Crystal & Symmetry & System & measured & Theory & Remark & Result \\
\hline
Co2Ni & I41/amd, No. 141 & - & - & GGA-PBEsol & - & density of states within about 0.4 eV of the Fermi level 1.076 states/eV per atom; spin polarisation near the Fermi level -63.01 %; shear modulus (Hill average) 122.6 GPa; Young's modulus (Hill average) 314.5 GPa; elastic constant C11 338.0 GPa; elastic constant C12 188.2 GPa \\
Co11Pd3Ni2 & Pm, No. 6 & - & - & r²SCAN & - & density of states within about 0.4 eV of the Fermi level 0.807 states/eV per atom; spin polarisation near the Fermi level -68.35 %; largest spin moment on one atom 2.091 μB \\
MoPd5 & Cmmm, No. 65 & neutral vacancy on the molybdenum sublattice, 36-atom cell & - & GGA-PBEsol & - & density of states within about 0.4 eV of the Fermi level 0.987 states/eV per atom \\
MnPd5As & P4/mmm & - & - & r²SCAN & - & density of states within about 0.4 eV of the Fermi level 0.307 states/eV per atom; spin polarisation near the Fermi level 25.00 %; largest spin moment on one atom 4.345 μB \\
Zr4AlN3 & P63/mmc & O substituting for N (site 1 of 2), 1 in 18 & - & HSE12s & - & density of states within about 0.4 eV of the Fermi level 0.251 states/eV per atom \\
Cu2GeS3 (copper germanium sulfide) & Imm2, No. 44 & bismuth replacing germanium, 1 in 5 & - & LDA & - & density of states within about 0.4 eV of the Fermi level 0.289 states/eV per atom \\
Zr3Al2O & P4132, No. 213 & - & - & r²SCAN & - & density of states within about 0.4 eV of the Fermi level 0.469 states/eV per atom \\
TaCo2Al & Fm-3m & - & ordered moment = 0.75 μB (for Co) & GAM & - & density of states within about 0.4 eV of the Fermi level 0.359 states/eV per atom; spin polarisation near the Fermi level 28.39 %; largest spin moment on one atom 1.122 μB \\
La2Pd4As3P & P-4m2, No. 115 & neutral vacancy on the palladium sublattice (site 3 of 3), 40-atom cell & - & r2SCAN+D3(BJ)-ATM & - & density of states within about 0.4 eV of the Fermi level 0.403 states/eV per atom \\
AgBi3Te4 & I4/mmm, No. 139 & - & - & r²SCAN & - & density of states within about 0.4 eV of the Fermi level 0.484 states/eV per atom \\
Ta2V3Co & R-3m, No. 166 & titanium replacing vanadium, 1 in 12 & - & rev-vdW-DF2 & - & density of states within about 0.4 eV of the Fermi level 1.082 states/eV per atom \\
Cu2ZnGaTe4 & I-42m, No. 121 & neutral vacancy on the copper sublattice, 32-atom cell & - & BEEF-vdW & - & density of states within about 0.4 eV of the Fermi level 0.515 states/eV per atom \\
MoNbAs3 & C2/m & Ge substituting for As (next to 3 Mo and 1 Nb), 1 in 18 & - & HSE & - & density of states within about 0.4 eV of the Fermi level 0.333 states/eV per atom \\
A15 trivanadium silicide & Pm-3n, No. 223 & chromium replacing vanadium, 8.33% Cr & - & GGA-PBEsol & doubtful: the cells may differ in a second way, such as a distortion that only some of them made, so their differences needn't come from the stated change & density of states within about 0.4 eV of the Fermi level 1.188 states/eV per atom \\
Au8Cu4Bi & C2/m, No. 12 & - & - & GGA-PBEsol & - & density of states within about 0.4 eV of the Fermi level 0.367 states/eV per atom \\
FePd3Au & C2/c & neutral Fe vacancy, 30-atom cell & - & GGA-PBEsol & - & density of states within about 0.4 eV of the Fermi level 0.873 states/eV per atom; spin polarisation near the Fermi level -39.94 %; net spin moment of the cell 20.38 μB; largest spin moment on one atom 3.300 μB \\